How well do first-principles methods describe EuCuSeF (P4/nmm)?

### Lattice constant a
| source | value | notes |
|---|---|---|
| GGA-PBEsol | 3.957 Å | calculated |
| expt. | 4.057 Å | diffraction |

### Lattice constant c
| source | value | notes |
|---|---|---|
| GGA-PBEsol | 8.636 Å | calculated |
| expt. | 8.815 Å | diffraction |

### Volume
| source | value | notes |
|---|---|---|
| SevenNet-0 (machine-learned potential) | 18.09 Å³/atom | calculated |
| GGA-PBEsol | 16.9 Å³/atom | calculated |
| r²SCAN+rVV10 | 17.35 Å³/atom | calculated |
| r²SCAN | 17.71 Å³/atom | calculated |
| expt. | 18.14 Å³/atom | diffraction |